With PET-MAD-S 1.6 (machine-learned potential), we obtain for ScY$_2$Zn$_8$In (Pmm2, no. 25) a G$_H$ of 38.88 GPa, a Hill-averaged Young's modulus of 98.95 GPa, an isotropic Poisson ratio (VRH) of 0.273, a speed of sound (longitudinal, polycrystalline) of 4.398 km/s, a polycrystalline transverse sound velocity of 2.459 km/s and a θ$_D$^el of 308.0 K.

In the lab, Ba3MgNb2O9 (P-3m1) shows a volume of 13.64 Å³/atom (diffraction). Calculations on Ba3MgNb2O9 (P-3m1) with r2SCAN yield an atomic volume of 13.7 Å^3/atom.